Simulation summary

Zn2Ga7As9 in Imm2 was studied in r2SCAN meta-GGA, where its average volume per atom equals 22.6 A^3/atom.

Cs2InGaSe4(110) in C2 was studied in r2SCAN meta-GGA, where its surface formation energy equals 0.11 J m-2.

Hf2SbN(10-11) in P6_3/mmc was studied in r2SCAN meta-GGA, where its surface formation energy equals 1.17 J m-2.

Within r2SCAN meta-GGA, KSc4SbAs2Te2 in R-3m is found to have a crystal density of 4.81 g/cm³, a formation energy with respect to competing phases of 40 meV/atom, an atomization energy per atom of 4.39 eV per atom and a DOS(EF) of 0.13 per eV per atom.

WMoO6 in P2/m was studied in r2SCAN+U, where its magnetic moment per atom equals 0.00 μB per atom.

Within r2SCAN meta-GGA, ScAl3N4 in I-42m is found to have an average volume per atom of 11.4 A^3/atom.

Within r2SCAN meta-GGA, Y5TaN6 in C2/m is found to have a surface energy of the most stable facet and termination of 1.17 J m-2 and a Φ (lowest-energy face, lowest-energy termination) of 1.58 eV.

Within HSE06 hybrid DFT, MgZnO2 in P4/mmm is found to have a computed smallest direct gap of 4.70 eV. In the lab, MgZnO2 (alloy, P63mc) shows a band gap of 4.5 eV (film).

CaLaSi2 in Pmmn was studied in r2SCAN meta-GGA (remark: the magnetic order is undecided), where its magnetic moment per atom equals 0.13 μB per atom.

Within r2SCAN+rVV10, CsNi27Sn9Te18 in P-6m2 is found to have a fraction of the Wulff shape covered by the predominant {hkl} family of 61 % and an elongation of the equilibrium morphology of 1.

Hf3TaC4 in R-3m was studied in r2SCAN meta-GGA, where its modulus of rigidity equals 212 GPa and its Young's modulus equals 504 GPa.

MoGa6Al7Sb6As7O in P1 was studied in r2SCAN+rVV10 (remark: the magnetic order is undecided), where its FM stabilisation energy against the most favourable competing order equals -1 meV per magnetic atom.

Within r2SCAN meta-GGA, Ga33O47 in Pm is found to have a magnetic moment per atom of 0.00 μB per atom.

Within r2SCAN meta-GGA, ScTaO4 in P-421m is found to have a formation energy per atom of -3.46 eV per atom.

Within r2SCAN meta-GGA, Ca2Pt2O7(110) in Fd-3m is found to have a surface formation energy of 1.58 J m-2.

Within r2SCAN meta-GGA, Cd7Te6S in R3m is found to have a modulus of rigidity of 14 GPa and a Young's modulus of 38 GPa.

Within r2SCAN meta-GGA, Sm4Re3Al5 in Amm2 is found to have a formation energy per atom of -0.42 eV per atom.

triiron silicide in Fm-3m was studied in r2SCAN meta-GGA, where its maximum local magnetic moment equals 2.65 μB, its saturation magnetization equals 1.72 T, its magnitude of the spin polarization at the Fermi level equals 39 % and its FM stabilisation energy against the most favourable competing order equals 78 meV per magnetic atom. Experimentally, it has an ordered moment of 2.23 μB (DO3, for Fe, D site, 8 nearest Fe neighbours, neutron diffraction) and a saturation magnetisation of 1.24 T.

Within r2SCAN+rVV10, Ta3SiTe6 in Pnma is found to have a modulus of rigidity of 27 GPa and a Young's modulus of 66 GPa.

Within r2SCAN+rVV10, Ba2AgO3 in Immm is found to have a formation energy per atom of -2.11 eV per atom.

Ba6SrCuSn8O24 in Cm was studied in r2SCANh (remark: the magnetic order is undecided), where its maximum local magnetic moment equals 0.68 μB.

Cu2HfI6 in P-3 was studied in r2SCAN+D4, where its crystal density equals 5.67 g/cm³.

Within r2SCAN meta-GGA, Sc3Co in Pnma is found to have a formation energy per atom of -0.13 eV per atom.

YPt2B in P6_222 was studied in r2SCAN meta-GGA, where its formation energy per atom equals -1.10 eV per atom.

Within r2SCAN meta-GGA, hydrogen in an interstitial position in Er3PdCu in R3 (remark: in a cell of 15 atoms) is found to have a binding energy Eb of one inserted H atom of 1.11 eV and a relaxation volume Ω_rel of an interstitial hydrogen atom of -0.7 Å^3.

PbThO4 in C2/c was studied in HSE06+D3, where its average volume per atom equals 14.0 A^3/atom.

Within r2SCAN meta-GGA, a neutral N vacancy in GdMoN3 in C2/c is found to have a vacancy-induced Δμ_tot of 1 μB.

(NH4)6K3Mg7Ru2F27(10-11) in P-3 was studied in r2SCAN meta-GGA (remark: may be polar), where its surface formation energy equals 0.80 J m-2.

Within r2SCAN meta-GGA, Ta7B2C6(10-13) in P-3m1 is found to have a surface formation energy of 2.06 J m-2.

Within DFT (PBEsol), ThCr2Si2-type SrCo2Si2 in I4/mmm is found to have a formation energy per atom of -0.58 eV per atom.

SrLaV2O6 in Fm-3m was studied in r2SCAN meta-GGA, where its modulus of rigidity equals 103 GPa and its Young's modulus equals 264 GPa.

TaW8 in I4/mmm was studied in revTPSS, where its formation energy per atom equals -0.05 eV per atom.